Calculated properties

Compound	Symmetry	Case	Theory	Cell volume per atom [Å^3/atom]	observed
MgSbS2I	C2/m	-	LDA	23.6	-
1T-SnS₂	-	biaxial ε∥ = +0.8%, (101̄0) plane	CHGNet 0.3.0+D3(BJ) (machine-learned potential)	22.7	-
LiH₂N	P4̄2₁m, No. 113	-	rVV10	7.6	LiH2N (I-4): volume = 8.15 Å³/atom (diffraction)
Y2Ag3	I4/mmm	-	PBEsol	21.6	-
BaSr2ZnTe4	P2/m	-	PBEsol	35.0	-
CaLaPdCu	F4̄3m, No. 216	-	PBEsol	22.3	-
ZrIr₂Ga	I4/mmm, No. 139	-	HSE06	15.7	-
marcasite-type RuN₂	-	-	PET-OMAD-S (machine-learned potential)	8.8	-